With DFT-r2SCAN, we obtain for Rh4GaAs (space group Pmc2_1) a cell volume per atom of 14.0 Å3/atom.

With DFT-r2SCAN, we obtain for ZrCrAs2 (space group P-3m1) a cell volume per atom of 18.8 Å3/atom.

With r²SCAN+U, we obtain for RbCeHg2I8 (space group P-1) a cell volume per atom of 49.2 Å3/atom.

When LiZr2(PO4)3 (P21/c) is measured, the volume is 13.55 Å³/atom (diffraction). Calculations on LiZr2(PO4)3 (space group P21/c) with DFT-r2SCAN yield a cell volume per atom of 13.7 Å3/atom.

With r²SCAN+rVV10, we obtain for MnS6Br2 (space group C2/m) a cell volume per atom of 23.9 Å3/atom.

Calculations on KCuSe3 (space group C2/c) with r²SCAN+rVV10 yield a cell volume per atom of 24.0 Å3/atom.

Calculations on TlCdBr2Cl (space group P4/mmm) with r²SCAN+rVV10 yield a cell volume per atom of 30.2 Å3/atom.

With r²SCAN+rVV10, we obtain for K2Pd2Tl (space group R-3m) a cell volume per atom of 37.6 Å3/atom.

With r²SCAN+rVV10, we obtain for C12H10Cl2N4Zn (space group C2/c) a cell volume per atom of 11.2 Å3/atom.

Calculations on Sr5CaBr12 (space group C2/m) with r²SCAN+rVV10 yield a cell volume per atom of 35.6 Å3/atom.

Calculations on Cs3Mg2GeBr9 (space group P-3m1) with r²SCAN+rVV10 yield a cell volume per atom of 31.6 Å3/atom.

As measured, C8H34Co4N4O18P6 (P-1) has a volume of 10.04 Å³/atom (293 K, diffraction). With r²SCAN+rVV10, we obtain for C8H34Co4N4O18P6 (space group P-1) a cell volume per atom of 9.5 Å3/atom.